First-principles data

MoKRbCl4Br2 (No. 5), [001] axis strained uniaxially by -1.2%
functional: r²SCAN
lattice parameter a: 9.863 Å
b: 10.07 Å
unit cell dimension c: 7.299 Å
density: 3.275 g/cm3
average nearest-neighbour interatomic distance: 2.664 Å
minimum first-shell distance around Rb: 3.493 Å

Al3NiNb2 (No. 194)
functional: r²SCAN
lattice parameter a: 5.122 Å
unit cell dimension c: 7.787 Å
density: 6.108 g/cm3
average nearest-neighbour interatomic distance: 2.569 Å

MnCaAs (No. 129), at 4.5 GPa
functional: GGA-PBEsol
lattice parameter a: 3.834 Å
unit cell dimension c: 7.092 Å
density: 5.414 g/cm3
average nearest-neighbour interatomic distance: 2.570 Å
mean Ca-site bond distance (CN = 8): 2.964 Å

Y4SiSe3 (No. 139)
functional: GGA-PBEsol
lattice parameter a: 5.704 Å
unit cell dimension c: 11.47 Å
density: 5.521 g/cm3
average nearest-neighbour interatomic distance: 2.826 Å

Rb2PdHg2Cl8 (C2/m)
functional: HSE
lattice parameter a: 11.66 Å
b: 7.028 Å
unit cell dimension c: 10.22 Å
density: 4.033 g/cm3
average nearest-neighbour interatomic distance: 2.486 Å
conventional unit cell angle β: 108.9 degrees
measured: a = 11.462 Å (on the paper's own axes)

CoGe2 (No. 136), (001)-plane biaxial strain: +1%
functional: r²SCAN
lattice parameter a: 5.695 Å
unit cell dimension c: 3.084 Å
density: 6.781 g/cm3
average nearest-neighbour interatomic distance: 2.296 Å
minimum first-shell distance around Ge: 2.296 Å
distance from germanium to the furthest atom in its first coordination sphere: 2.318 Å
measured: unstrained CoGe2 (face-centered orthorhombic): density = 7.5 g/cm³

K4Cs2I5Br (No. 38)
functional: HSE
lattice parameter a: 7.400 Å
b: 7.400 Å
unit cell dimension c: 21.82 Å
density: 3.159 g/cm3
average nearest-neighbour interatomic distance: 3.514 Å
minimum first-shell distance around K: 3.299 Å

C5H7N11O6 (No. 2), at 4 GPa
functional: rVV10
lattice parameter a: 6.281 Å
b: 6.957 Å
unit cell dimension c: 11.69 Å
density: 2.120 g/cm3
average nearest-neighbour interatomic distance: 1.184 Å
minimum first-shell distance around H: 1.023 Å
measured: C5H7N11O6 (P-1): a = 6.843, b = 7.191, c = 12.012 Å (single crystal, 150 K, single-crystal X-ray diffraction, on the paper's own axes)

AsOF (Cc), +2% biaxial strain in the (100) plane
functional: HSE06+D3
lattice parameter a: 4.619 Å
b: 10.05 Å
unit cell dimension c: 4.681 Å
density: 3.365 g/cm3
average nearest-neighbour interatomic distance: 1.773 Å
minimum first-shell distance around F: 1.778 Å

AlYO2S (No. 99)
functional: HSE
lattice parameter a: 3.643 Å
unit cell dimension c: 5.464 Å
density: 4.122 g/cm3
average nearest-neighbour interatomic distance: 2.046 Å
minimum first-shell distance around Al: 1.895 Å
distance from aluminum to the furthest atom in its first coordination sphere: 1.895 Å

SiCl4 (No. 217), at 1 GPa
functional: HSE06+D3
lattice parameter a: 6.731 Å
density: 1.850 g/cm3
average nearest-neighbour interatomic distance: 2.011 Å
minimum first-shell distance around Cl: 2.011 Å
distance from chlorine to the furthest atom in its first coordination sphere: 2.011 Å
volumetric strain: -16.88 %
measured: SiCl4 (phase not stated) at ambient pressure: density = 1.9 g/cm³ (176 K)

In3GaN2Sb2 (No. 6), [001] axis strained uniaxially by -1.2%
functional: r²SCAN
lattice parameter a: 5.824 Å
b: 3.271 Å
unit cell dimension c: 8.858 Å
density: 6.751 g/cm3
average nearest-neighbour interatomic distance: 2.267 Å
minimum first-shell distance around Ga: 1.959 Å

ZnRh3 (No. 44), (100)-plane biaxial strain: -0.75%
functional: r²SCAN
lattice parameter a: 2.738 Å
b: 8.557 Å
unit cell dimension c: 4.628 Å
density: 11.46 g/cm3
average nearest-neighbour interatomic distance: 2.616 Å
minimum first-shell distance around Zn: 2.616 Å

TiNb11 (Cmmm), -2% uniaxial strain along [100]
functional: r²SCAN
lattice parameter a: 4.574 Å
b: 14.19 Å
unit cell dimension c: 6.621 Å
density: 8.268 g/cm3
average nearest-neighbour interatomic distance: 2.821 Å
distance from niobium to the furthest atom in its first coordination sphere: 2.920 Å

ZnCoMn2C (No. 123)
functional: GGA-PBEsol
lattice parameter a: 3.800 Å
unit cell dimension c: 3.706 Å
density: 7.640 g/cm3
average nearest-neighbour interatomic distance: 2.032 Å

C26H12Br4GaS14 (No. 11)
functional: r2SCAN+D3(BJ)
lattice parameter a: 7.008 Å
b: 35.23 Å
unit cell dimension c: 7.615 Å
density: 2.138 g/cm3
average nearest-neighbour interatomic distance: 1.424 Å
conventional unit cell angle β: 106.2 degrees
measured: a = 7.073, b = 35.602, c = 7.661 Å (single crystal, 298.1 K, single-crystal X-ray diffraction, on the paper's own axes)

AlAgS2 (No. 156), [11-20] axis strained uniaxially by +0.5%
functional: HSE
lattice parameter a: 3.517 Å
unit cell dimension c: 6.847 Å
density: 4.489 g/cm3
average nearest-neighbour interatomic distance: 2.408 Å
minimum first-shell distance around S: 2.374 Å
distance from sulfur to the furthest atom in its first coordination sphere: 2.731 Å
measured: unstrained AlAgS2 (chalcopyrite, I-42d): density = 3.94 g/cm³; unstrained AlAgS2 (P3m1): a = 3.5, c = 6.84 Å (diffraction)

BiAgSiSe4 (No. 5), I-4 ordered phase
functional: GGA-PBEsol
lattice parameter a: 8.092 Å
b: 11.30 Å
unit cell dimension c: 5.720 Å
density: 5.930 g/cm3
average nearest-neighbour interatomic distance: 2.426 Å

MoNb2TaS8 (No. 187), [1-100] axis strained uniaxially by +4.5%
functional: r2SCAN+D3(BJ)
lattice parameter a: 3.389 Å
unit cell dimension c: 24.33 Å
density: 5.084 g/cm3
average nearest-neighbour interatomic distance: 2.453 Å
minimum first-shell distance around Mo: 2.427 Å
distance from molybdenum to the furthest atom in its first coordination sphere: 2.478 Å

K2NaTa3O9 (P-3m1), -1.6% biaxial strain in the (0001) plane
functional: HSE
lattice parameter a: 5.529 Å
unit cell dimension c: 6.973 Å
density: 7.088 g/cm3
average nearest-neighbour interatomic distance: 2.132 Å
minimum first-shell distance around Ta: 1.971 Å
distance from tantalum to the furthest atom in its first coordination sphere: 1.976 Å

CuRuW (No. 107)
functional: r²SCAN
lattice parameter a: 3.136 Å
unit cell dimension c: 8.399 Å
density: 14.01 g/cm3
average nearest-neighbour interatomic distance: 2.617 Å

ZrNbSi2As2 (P4mm)
functional: GGA-PBEsol
lattice parameter a: 3.519 Å
unit cell dimension c: 8.094 Å
density: 6.462 g/cm3
average nearest-neighbour interatomic distance: 2.635 Å

CrSmTeO6 (No. 163)
functional: PBE+U
lattice parameter a: 5.212 Å
unit cell dimension c: 10.08 Å

Ni2PdPtFe6 (No. 99), (001)-plane biaxial strain: -3%
functional: GGA-PBEsol
lattice parameter a: 2.570 Å
unit cell dimension c: 18.10 Å
density: 10.47 g/cm3
average nearest-neighbour interatomic distance: 2.513 Å
minimum first-shell distance around Ni: 2.464 Å
distance from nickel to the furthest atom in its first coordination sphere: 2.570 Å

MnP (No. 62)
functional: GGA-PBEsol
lattice parameter a: 5.144 Å
b: 3.073 Å
unit cell dimension c: 5.797 Å
density: 6.226 g/cm3
average nearest-neighbour interatomic distance: 2.242 Å
measured: a = 5.251, b = 3.167, c = 5.91 Å (single crystal, 298 K, single-crystal X-ray diffraction, on the paper's own axes), density = 5.776 g/cm³ (X-ray)

C6H9NO4S (No. 14)
functional: HSE06+D3
lattice parameter a: 10.13 Å
b: 7.029 Å
unit cell dimension c: 11.37 Å
density: 1.592 g/cm3
average nearest-neighbour interatomic distance: 1.158 Å
conventional unit cell angle β: 99.82 degrees

Al3Ga4As7 (No. 146)
functional: HSE
lattice parameter a: 10.62 Å
unit cell dimension c: 9.834 Å
density: 4.585 g/cm3
average nearest-neighbour interatomic distance: 2.457 Å
minimum first-shell distance around Al: 2.456 Å
distance from aluminum to the furthest atom in its first coordination sphere: 2.457 Å

Ga5CoLu (No. 123), [110] axis strained uniaxially by +1.6%
functional: r²SCAN
lattice parameter a: 4.168 Å
unit cell dimension c: 6.650 Å
density: 8.373 g/cm3
average nearest-neighbour interatomic distance: 2.577 Å
minimum first-shell distance around Ga: 2.441 Å
distance from gallium to the furthest atom in its first coordination sphere: 2.979 Å
measured: unstrained Ga5CoLu (HoCoGa5-type tetragonal, P4/mmm): a = 4.184, c = 6.718 Å (single crystal)

face-centered cubic Ar, (111)-plane biaxial strain: +0.8%
functional: HSE06+D3
lattice parameter a: 5.567 Å
density: 1.538 g/cm3
average nearest-neighbour interatomic distance: 3.924 Å
minimum first-shell distance around Ar: 3.924 Å
distance from argon to the furthest atom in its first coordination sphere: 3.949 Å
out-of-plane strain ε⊥ for the (111) orientation: -0.195 %
measured: unstrained Ar (fcc, Fm-3m): a = 5.31 Å, density = 1.771 g/cm³ (0 K)

Mg4CaSr5 (No. 123)
functional: r²SCAN
lattice parameter a: 4.183 Å
unit cell dimension c: 22.53 Å
density: 2.423 g/cm3
average nearest-neighbour interatomic distance: 3.669 Å

Ir4FeSr2Ge3 (No. 115), [110] axis strained uniaxially by -0.75%
functional: GGA-PBEsol
lattice parameter a: 4.185 Å
unit cell dimension c: 10.36 Å
density: 11.15 g/cm3
average nearest-neighbour interatomic distance: 2.624 Å
minimum first-shell distance around Fe: 2.479 Å
distance from iron to the furthest atom in its first coordination sphere: 2.479 Å

Bi3In2Sb (No. 187), [0001] axis strained uniaxially by -3%
functional: r²SCAN
remark: doubtful: the k-mesh, or the interpolation on it, may be too coarse
lattice parameter a: 5.729 Å
unit cell dimension c: 6.309 Å
density: 9.058 g/cm3
average nearest-neighbour interatomic distance: 3.145 Å
minimum first-shell distance around Bi: 3.155 Å
distance from bismuth to the furthest atom in its first coordination sphere: 3.671 Å